First-principles data

Compound	Symmetry	measured	Functional	Remark	Magnetic moment per atom [Bohr magnetons per atom]
In7AlAs8	F-43m	-	r2SCAN+rVV10	-	0.00
Ag2GeS3	Cmc21	-	HSE06+D3	-	0.00
Mg8Hg3RuS12	P1	-	r2SCAN	-	0.08
KAu4Sn6	Fddd	-	r2SCAN	-	0.00
spiroffite (Mn$_2$Te$_3$O$_8$)	-	-	HSE06	-	0.00
BaPt$_3$Si	#99	-	r2SCAN	-	0.00
Co$_4$RuGa	#12	-	r2SCAN	-	1.47
Zr$_2$Co$_2$In	#127	-	r2SCAN+rVV10	-	0.00
YGe$_5$	#63	-	r2SCAN	-	0.00
ErBiO$_3$	#161	-	r2SCAN	4f moments left out	0.00
TcIr$_7$	#225	-	r2SCAN	-	0.00
orthorhombic CaZrO3	Pnma	-	r2SCAN	-	0.00
NaNb3O6	Immm	-	r2SCAN	-	0.00
HgAs2	P-3m1	-	r2SCAN+rVV10	-	0.00
Ag$_2$Au$_8$In	#12	-	r2SCAN	-	0.00
Cs2AgF4	Cmce	saturation moment per atom = 0.1286 μB (saturation magnetization)	r2SCAN	the magnetic order is undecided	0.14
Y$_2$C electride	-	-	r2SCAN+rVV10	-	0.10
LiCo$_{11}$Ga$_{24}$	#139	-	r2SCAN	-	0.00
Pb$_2$UTeO$_8$	#14	-	r2SCAN+rVV10	-	0.00
B3 MgO	-	-	r2SCAN+rVV10	-	0.00
ZrNi$_2$Ge$_3$	#139	-	r2SCAN	-	0.00
VSiO$_3$	#15	-	r2SCAN+U	-	0.00
Zr$_4$Co$_7$Ge$_6$	#229	-	r2SCAN	-	0.06
Ga$_2$SnO$_4$	#190	-	HSE06	-	0.00